First-principles data

At the PET-OMAD-S (machine-learned potential) level, Mg3PtZn3Ge2 (P-62m, #189) shows a stiffness matrix element C44 of 12.97 GPa, a Poisson's ratio from the Hill-averaged bulk and shear moduli of 0.407, a polycrystalline P-wave velocity of 3.900 km s⁻¹, a shear sound speed (polycrystalline) of 1.545 km s⁻¹ and a Debye temperature Θ_D from the average sound velocity of 202.7 K.

According to PBEsol+D3(BJ)-ATM, B3 MgTe has an average high-frequency dielectric constant of 5.616, a long-wavelength index of refraction (isotropic average) of 2.370 and an optical anisotropy Δn (n_e − n_o) of 0.000.

At the optB86b-vdW level, PtZn2Al (Pmmn) shows a density of states N(E) averaged over approximately E_F ± 0.2 eV of 0.287 states/eV per atom.

According to HSEsol, BaTiF6 (Fm-3m, #225) has a mean atomic volume of 21.7 Å3/atom.

At the GGA-PBEsol level, Ba2CdSeO6 (Fm-3m, #225) shows an incompressibility of 128 GPa.

According to r²SCAN, β-SrBr2 (Fm-3m, #225) has a mean atomic volume of 33.9 Å3/atom. Measurements on SrBr2 (P4/n) find a volume of 32.08 Å³/atom (diffraction).

According to WC, MgRhCu2 (P4/mmm, #123) has a mean atomic volume of 13.1 Å3/atom.

According to GGA-PBEsol, AgGaSe2O8 (C2/m) (-1% biaxial strain in the (001) plane) (remark: doubtful) has a static dielectric constant κ of 10.1.

According to r²SCAN, InGaN2 (R-3m, #166) (+0.8% equibiaxial strain in (10-10)) has an E_strain of 1.516 meV atom⁻¹ and a mean in-plane stress (negative in compression) of 2.909 GPa.

According to r²SCAN, Ba2Al3Si (P-6m2, #187) (using the Ba2Ga3Si cell parameters) has a ρ_0 × λ (∥ c) of 122.0 10⁻¹⁶ Ω m².

According to r²SCAN, BaPt2Ni (R-3m) has an intrinsic resistivity at 300 K of 12.0 μΩ cm.

According to GGA-PBEsol, Al3P2As (P3m1, #156) has an electron band mass of 0.32 m_e.

At the HSE level, MgCd4Se5 (I-4m2, #119) (using the MgCd4S5 cell parameters) shows a calculated bandgap of 2.21 eV.

According to r²SCAN+D3(BJ), Li2Ag2SeS (Pm) (remark: doubtful) has an average high-frequency dielectric constant of 5.933 and a long-wavelength index of refraction (isotropic average) of 2.436.

At the HSE level, In4P3As (R-3m, #166) shows a calculated bandgap of 0.00 eV.

According to GGA-PBEsol, CuAgAl2S2Se2 (P1, #1) has a min. optical phonon freq. at Γ (imag. as negative) of 47.07 cm-1.